Calculated properties

| Crystal | Symmetry | Case | Method | Remark | Result | experiment |
|---|---|---|---|---|---|---|
| monoclinic CaPbC4N4S4 | C2, no. 5 | - | SevenNet-l3i5 (machine-learned potential) | - | E_f -0.22 eV/atom | - |
| orthorhombic W2TaMo3 | Cmm2, no. 35 | - | PET-OMAD-S (machine-learned potential) | - | bulk elastic modulus 257 GPa | - |
| trigonal Hg4Zn2S3Se3 | P3m1, no. 156 | -2.25% (0001) biaxial strain | DFT (r2SCAN) | - | (0001) out-of-plane strain 1.785 % | - |
| tetragonal ordered Ge0.5Si0.5S2 | I-4, no. 82 | - | DFT (PBEsol) | - | bulk elastic modulus 24 GPa | - |
| trigonal MgCd2S2Te | P3m1, no. 156 | - | HISS | without LO-TO splitting | highest phonon wavenumber at q = 0 (without LO–TO splitting) 316 1/cm | - |
| orthorhombic TaSi2 (tantalum disilicide) | Fddd, no. 70 | - | SevenNet-0 (machine-learned potential) | - | V/N 14.8 Å^3/atom | TaSi2 (P6422): volume 14.47 Å³/atom (diffraction) |
| trigonal ordered YAl0.5Ga0.5WO6 | P-3, no. 147 | cell parameters taken from Sc2AlGaW2O12 | DD-r2SCANH | - | theoretical bandgap energy 5.47 eV | - |
| ZrGeSb | P4/nmm | - | hybrid DFT (HSE06) | - | V/N 20.9 Å^3/atom | - |
| NbWMoSi6 | Fmm2 | - | r2SCAN+SOC | - | V/N 13.8 Å^3/atom | - |
| monoclinic NbS2 (niobium disulphide) | C2/m, no. 12 | - | PBEsol+DMFT | - | max. long-lived d moment (PM state) 0.150 μ_B; maximum short-time (τ = 0) d-shell moment 1.675 μ_B; ratio of the quasiparticle effective mass to the band mass 1.113 | - |
| 1T-PtS2 | P-3m1 | - | GW (G₀W₀@HSE06) | - | theoretical bandgap energy 1.47 eV | band gap 0.95 eV |
| α-arsenic(III) telluride | C2/m, no. 12 | +2% (001) biaxial strain | rVV10 | - | E_strained − E_unstrained 3.959 meV/atom; average of the two in-plane principal stresses (tension taken as positive) 1.002 GPa | - |
| Ga2Al2P3Sb | P3m1 | - | hybrid DFT (HSE06) | - | polycrystalline transverse sound velocity 3.496 km s⁻¹; Debye temperature (elastic) 410.0 K | - |
| K2NbBiO6 | Fm-3m | - | hybrid DFT (HSE06) | - | theoretical bandgap energy 1.88 eV | - |
| Mg3Cd2HgSe6 | P3m1 | - | DFT (PBEsol) | doubtful | average κ_L at room temperature 2.695 W m-1 K-1; κ_L (⊥ c, 300 K) 3.387 W m-1 K-1; phonon thermal conductivity along the c-axis at room temperature 1.309 W m-1 K-1; mean κ_lat of the monoisotopic crystal at room temperature 2.775 W m-1 K-1 | - |
| tetragonal Rb2ZrBr6 | I4/m, no. 87 | - | evGW0@r2SCAN | - | theoretical smallest direct gap 5.471 eV | - |
| HfPtSi | P-62m | - | DFT (PBEsol) | - | lowest zone-center optical phonon frequency (negative if imaginary) 62.54 1/cm | - |
| orthorhombic EuMnSbF | Pmmn, no. 59 | - | DFT (r2SCAN) | - | maximum spin magnetic moment on a single atom 6.803 μ_B | - |
| orthorhombic MgNiO2 | Pmmm, no. 47 | -3% axial strain in the [001] direction | DFT (PBEsol) | - | largest normal-mode wavenumber at the simulation cell's Brillouin-zone center 606.2 1/cm; maximum spin magnetic moment on a single atom 1.270 μ_B; E_strained − E_unstrained 8.954 meV/atom; uniaxial stress (+ tensile, − compressive) -11.15 GPa | - |
| alpha-PbO2-type germanium oxide | - | shear strain of +1.5% between the [010] and [100] directions | LDA (VWN) | - | theoretical smallest direct gap 2.030 eV | unstrained GeO2 (rutile, P42/mnm): band gap 4.68 eV (10 K, optical absorption) |
| monoclinic ordered Ba0.25Ca0.75ZnGe | C2/m, no. 12 | - | DFT (PBEsol) | - | bulk elastic modulus 52 GPa | - |
| cubic Zr6CuSn | Pm-3, no. 200 | - | DFT (PBEsol) | - | theoretical bandgap energy 0.00 eV | - |
| KInO2 | P63/mmc | +2% biaxial strain in the (11-20) plane | MACE-MPA-0 (machine-learned potential) | - | V/N 15.6 Å^3/atom | - |
| rhombohedral BaHfBi2 | R-3m, no. 166 | +2% (0001) biaxial strain | MS-PBEl | - | mean density of states in a window of roughly ±0.2 eV centred on E_F 0.243 states/eV per atom; mean Fermi speed 5.376 10⁵ m/s; E_strained − E_unstrained 4.562 meV/atom; average of the two in-plane principal stresses (tension taken as positive) 1.148 GPa | - |